GW (G0W0 from PBEsol) gives AlGa3P4 (P-43m) (+2.4% biaxial strain in the (001) plane) a calculated band-gap energy of 1.66 eV.
PET-OMAD-S (machine-learned potential) predicts that orthorhombic Na₄Au₂CSe (Amm2, No. 38) has an E_form of -0.10 eV/atom.
Measurements on unstrained Zr2Ni (I4/mcm) find a band gap of 0 eV (a metal, no gap). r2SCAN predicts that C16 Zr₂Ni (I4/mcm, No. 140) (+3% equibiaxial strain in (100)) has a calculated band-gap energy of 0.00 eV.
rSCAN gives tetragonal LaInScAlO₆ (I4̄, No. 82) a calculated band-gap energy of 2.44 eV.
Measurements on CuBr (F-43m) find a formation enthalpy of -104.6 kJ/mol (sphalerite). LDA predicts that gamma-copper(I) bromide (initial structure: I4̄m2) has an E_form of -0.43 eV/atom.
Measurements on unstrained Tl3AsSe3 (R3m) find a band gap of 1.3 eV. GW (G0W0 from PBE) gives rhombohedral Tl₃AsSe₃ (thallium arsenic selenide) (R3m, No. 160) (+2% equibiaxial strain in (101̄0)) a calculated band-gap energy of 1.48 eV.
PBEsol gives orthorhombic ZrWC (Fmmm, No. 69) a volume of 13.0 A^3/atom.
TPSS predicts that rock-salt hafnium carbide (Fm3̄m, No. 225) (-1% [001] uniaxial strain) has a volume of 12.4 A^3/atom.
PBE+U gives monoclinic K₂FeS₂O₆ (C2/m, No. 12) a lattice parameter a of 9.433 Å, a unit cell dimension b of 5.453 Å, a lattice parameter c of 6.979 Å and a conventional unit-cell parameter β of 116.9 °.
PBEsol predicts that CsBiO3 (Pm-3m) (remark: doubtful) has a DOS near EF (about ±0.2 eV) of 0.583 states/eV per atom.
PET-OMat-S (machine-learned potential) predicts that monoclinic Li₄MgZnSiGeO₈ (Pm, No. 6) (at p = 1.5 GPa) has a volume of 10.6 A^3/atom.
PBE predicts that monoclinic MgZn₃SSe₂Te (Pm, No. 6) has a lattice parameter a of 7.147 Å, a unit cell dimension b of 4.112 Å, a lattice parameter c of 7.182 Å, a mass density of 4.479 g/cm3, a mean nearest-neighbor separation of 2.480 Å and a conventional unit-cell parameter β of 109.1 °.